At the DFT-LDA level, PbSi5C5Sn [P3m1] shows a density of states N(E) averaged over approximately EF ± 0.4 eV of 0.126 states/eV per atom.
According to DFT (PBEsol), a two-dimensional (2D) nanosheet of PtSe2 (on the lattice of HfSe2) (remark: doubtful) has a direction-averaged hole mass mh (harmonic mean) of 0.795 m_0.
At the rev-vdW-DF2 level, VSn3S7Se [P3m1] (-1% biaxial strain in the (0001) plane) shows a volume of 22 Å3/atom.
According to DFT (PBE), Pb2SnTiO6 [Pmm2] (-1.6% biaxial strain in the (001) plane) has a strain-induced change in total energy of 4.029 meV per atom and a mean biaxial stress (tension positive) of -2.742 GPa.
According to r2SCAN meta-GGA, PdNi7Ge4Si4 [Pm] (+1.6% uniaxial strain along [001]) has a cell length a of 5.309 Å, a b lattice parameter of 6.707 Å, a lattice parameter c of 5.864 Å, a ρ_calc of 7.317 g cm⁻³, an average nearest-neighbor distance of 2.308 Å and a minimum distance from Si to its nearest neighbors of 2.250 Å.
At the MACE-MPA-0+D3(BJ) (machine-learned potential) level, Mg2ZnCl6 [C2/m] (+2% biaxial strain in the (001) plane) shows a volume of 22 Å3/atom.
According to Stillinger-Weber (force field), CdZn3SSe3 [R3m] (-1% uniaxial strain along [1-100]) has a volume of 23 Å3/atom.
According to PET-OMAD-S (machine-learned potential), Sc2YAlN4 [P4/mmm] (remark: without LO-TO splitting) has a top zone-centre optical mode of 776 cm-1.
At the GFN1-xTB (tight binding) level, Sn3Si2Ge5 [R3m] (-0.8% uniaxial strain along [0001]) shows a volume of 26 Å3/atom.
According to DFT (PBE), HfZr2CN2 [C2/m] (+1% biaxial strain in the (001) plane) has a calculated VBM–CBM gap of 0.0 eV.
At the DFT (PBEsol) level, alpha-Fe shows a density of states N(E) averaged over approximately EF ± 0.2 eV of 0.942 states/eV per atom, an average Fermi velocity of 4.122 10⁵ m/s, a spin polarisation of the electronic states near the Fermi level of 46.09 %, a Voigt–Reuss–Hill shear modulus of 104.6 GPa, an isotropic Young's modulus in the Voigt–Reuss–Hill (VRH) scheme of 270.7 GPa and an elastic constant C11 of 317.9 GPa. In the lab, it shows a shear modulus of 81.4 GPa (polycrystal, 293 K, soft), a Young's modulus of 211 GPa (ferrite (bcc), 293 K, dynamic technique) and a C11 of 226 GPa (α, 298 K).
At the DFT-LDA level, SnPbSi6 [R3m] (on the lattice of SnGeSi6) shows an elastic constant C44 of 41.49 GPa, a VRH Poisson's ratio of 0.300, a polycrystalline longitudinal sound velocity of 5.849 km/s, a speed of sound (shear waves, polycrystal) of 3.128 km/s and a Debye temperature from elastic wave velocities of 375.6 K.
According to DFT (PBE), LaIrSi3 [I4mm] has a cell length a of 4.299 Å, a lattice parameter c of 9.892 Å, a ρ_calc of 7.544 g cm⁻³ and an average nearest-neighbor distance of 2.550 Å. As measured, it has a = 4.282, c = 9.839 Å.
According to DFT (PBEsol), Au2NaClBr2 [P3m1] (at 1 GPa) has a calculated VBM–CBM gap of 0.0 eV.
At the HSE06@PBE level, rhombohedral GaLaO3 [R-3c] (+1.2% biaxial strain in the (0001) plane) shows a calculated minimum direct band gap of 4.690 eV. In experiments on unstrained GaLaO3 (Pnma), the band gap is 4.4 eV.
According to PET-OMAD-S (machine-learned potential), SiGa [F-43m] has a volume of 22 Å3/atom.